NaMgAlP2 in P3m1 by HSE06 => calculated VBM–CBM gap 2.20 eV
Cu3MgScS4 in P-43m by HSE06 => calculated VBM–CBM gap 2.87 eV
FeIrAs4 in P2/m by r2SCAN => calculated VBM–CBM gap 0.00 eV
YCoN2 in P4/mmm by r2SCAN => calculated VBM–CBM gap 0.00 eV
Ag2In in Pnma, non-spin-polarized by r2SCAN => calculated VBM–CBM gap 0.00 eV
thallium(I) oxide (Tl2O) in P-4m2 by rev-vdW-DF2 => calculated VBM–CBM gap 0.36 eV
La4Ti3O9S3 in P4/nmm by r2SCANh => calculated VBM–CBM gap 1.72 eV
cubic lithium bismuthide by HSE06 => calculated VBM–CBM gap 0.81 eV [experimental value: band gap = 0.7 eV (thermal gap)]
BaZnCl4 in I41/a by r2SCAN+rVV10 => calculated VBM–CBM gap 5.32 eV
Ba3NiO4 in P4/mbm by r2SCAN+U => calculated VBM–CBM gap 0.72 eV
L21 ScPd2In by PBE => calculated VBM–CBM gap 0.00 eV
Cs2NaAuF6 in P4/mmm by r2SCAN+rVV10 => calculated VBM–CBM gap 0.41 eV
NaAgSnSe2 in P4/nmm by HSEsol => calculated VBM–CBM gap 0.44 eV
VReO6 in R3 by HSE06 => calculated VBM–CBM gap 3.38 eV
LiBeAs in R3m by HSE06 => calculated VBM–CBM gap 1.66 eV
ThNbN2 in Pnma by r2SCAN => calculated VBM–CBM gap 0.00 eV
SiClF3 in R3m by r2SCAN => calculated VBM–CBM gap 7.22 eV
BaCeN2 in P63/mmc by r2SCAN => calculated VBM–CBM gap 0.95 eV
NbXeBr5 in P-1 by HSE06 => calculated VBM–CBM gap 2.61 eV
AgSbI2F6 in P2/m by r2SCAN => calculated VBM–CBM gap 0.00 eV
GeSiF8 in I41/a by HSE06 => calculated VBM–CBM gap 8.66 eV
CaMgSn in Pnma by HSE06 => calculated VBM–CBM gap 0.00 eV
cesium thallium trichloride (CsTlCl3) in Fm-3m by HSE06 => calculated VBM–CBM gap 1.50 eV [experimental value: CsTlCl3 (perovskite): optical gap = 2.5 eV (approximate value)]
gallium oxyhydroxide (GaO(OH)) in I41md by HSE06 => calculated VBM–CBM gap 4.83 eV [experimental value: GaO(OH) (Pnma): band gap = 5.27 eV (film)]
AgInZr2S6 in P-31m by HSE06 => calculated VBM–CBM gap 1.44 eV
cesium zirconium iodide (Cs2ZrI6) in Fm-3m by r2SCAN => calculated VBM–CBM gap 2.10 eV
Na3Cd2Cl7 in R-3m by HSE06+D3 => calculated VBM–CBM gap 4.29 eV
greenockite (cadmium sulfide) by HSE06 => calculated VBM–CBM gap 2.23 eV [experimental value: band gap = 2.4 eV (295 K)]
Sc4Hf3O12 in P-1 by HSE06 => calculated VBM–CBM gap 5.99 eV
arsenopyrite-type RuSbTe in P21/c by HSE06 => calculated VBM–CBM gap 1.07 eV [experimental value: band gap = 0.5 eV (thermal gap, from data above 500 K, resistivity vs temperature)]
LaCrOS2 in Pnma by r2SCAN => calculated VBM–CBM gap 1.46 eV
LiCAF (LiCaAlF6) in R3 by DD-r2SCANH => calculated VBM–CBM gap 13.95 eV [experimental value: LiCaAlF6 (P-31c): optical gap = 11.07 eV (VUV absorption edge at 112 nm)]